Simulation summary

η-Sn4Au (Ccce, No. 68) by MACE-MPA-0 (machine-learned potential) => mean atomic volume 26 A^3/atom [experimental value: Sn4Au (Aea2): volume 24.84 Å³/atom (diffraction)]
GdYTe2 (P-6m2) by PBEsol => mean atomic volume 29 A^3/atom
RuNiGe4 (R-3m), -1% uniaxial strain along [11-20] by PBE => mean atomic volume 17 A^3/atom
Sn3WSe8 (P-3m1, No. 164) by rVV10 => mean atomic volume 26 A^3/atom